DFT results

HSE06 predicts that Mg3Cd3S2Se4 [P3m1] has a lattice constant a of 4.227 Å and a lattice constant c of 20.52 Å. r2SCAN predicts that Be substituting for Al in CuAlTe2 [I-42d] (1 in 8) has a lattice constant a of 6.025 Å, a lattice constant c of 11.89 Å, a mean distance from the doped site to its 4 nearest neighbours of 2.482 Å and a change in volume per atom of -1.661 %. r2SCAN predicts that the point defect O(N) (site 7 of 8) in orthorhombic N2 Sc1 Y1 [#25] (1/16 substitution) has a lattice constant a of 4.706 Å, a lattice constant b of 4.727 Å, a lattice constant c of 9.403 Å, a mean distance from the doped site to its 6 nearest neighbours of 2.412 Å and a change in volume per atom of -0.407 %. r2SCAN predicts that the point defect In(Si) in orthorhombic Ge2 Rh5 Si1 [#55] (1/4 substitution) has a lattice constant a of 5.430 Å, a lattice constant b of 10.38 Å, a lattice constant c of 3.990 Å, a mean distance from the doped site to its 8 nearest neighbours of 2.631 Å and a change in volume per atom of 1.792 %. r2SCAN predicts that trigonal Ag1 Co1 Sb2 [#164] has a lattice constant a of 4.070 Å, a lattice constant c of 5.599 Å, a density of 8.484 g/cm³, a mean distance to the nearest neighbour of 2.638 Å and a mean distance from Ag to its 8 nearest neighbours of 2.886 Å. r2SCAN predicts that the point defect Co(Al) in Heusler NbRu₂Al (1/8 substitution) has a lattice constant a of 6.147 Å, a mean distance from the doped site to its 8 nearest neighbours of 2.682 Å and a change in volume per atom of -0.342 %. HSE06 gives the point defect Y(Sc) in a sheet of scandium iodide (1/8 substitution) a lattice constant a of 7.354 Å, a height between the outermost atoms of 3.467 Å, a mean distance from the doped site to its 6 nearest neighbours of 3.018 Å and a change in area per atom of 1.284 %. PBEsol gives monoclinic Ag4 Ge2 Hg1 S7 [#9] a lattice constant a of 17.50 Å, a lattice constant b of 6.765 Å, a lattice constant c of 10.38 Å and a β of the conventional cell of 92.77 °. As measured, it has a = 17.455, b = 6.809, c = 10.534 Å (on the paper's own axes). r2SCAN gives Ag substituting for Co in Co2B [I4/mcm] (1 in 16) a lattice constant a of 4.981 Å, a lattice constant c of 4.292 Å, a mean distance from the doped site to its 15 nearest neighbours of 2.542 Å and a change in volume per atom of 3.207 %. r2SCAN gives tetragonal Fe2 Ge3 [#116] a lattice constant a of 5.485 Å and a lattice constant c of 8.894 Å. When it is measured, a = 5.585, c = 8.94 Å. r2SCAN predicts that tetragonal Cr8 N1 [#136] has a lattice constant a of 8.280 Å, a lattice constant c of 2.838 Å, a density of 7.341 g/cm³, a mean distance to the nearest neighbour of 2.097 Å and a shortest distance between two atoms of 1.861 Å. r2SCAN+D3(BJ) predicts that rhombohedral Mo4 S1 Se7 [#160] has a lattice constant a of 6.576 Å and a lattice constant c of 19.39 Å. r2SCAN gives the point defect Ga(Sn) (8-fold site) in tetragonal Ba1 Pt1 Sn3 [#107] (1/15 substitution) a lattice constant a of 4.903 Å, a lattice constant c of 11.15 Å, a mean distance from the doped site to its 2 nearest neighbours of 2.562 Å and a change in volume per atom of -1.211 %. HSE06 predicts that tetragonal Ag1 Al1 Se4 Sn1 [#82] has a lattice constant a of 6.016 Å and a lattice constant c of 10.72 Å. r2SCAN gives tetragonal silicon disulfide [#122] a lattice constant a of 5.555 Å and a lattice constant c of 8.695 Å. When it is measured, a = 5.42, c = 8.718 Å (X-ray diffraction). r2SCAN predicts that the point defect Cr(Si) in pyrochlore indium disilicate (1/8 substitution) has a lattice constant a of 9.478 Å, a mean distance from the doped site to its 6 nearest neighbours of 1.897 Å and a change in volume per atom of 1.466 %.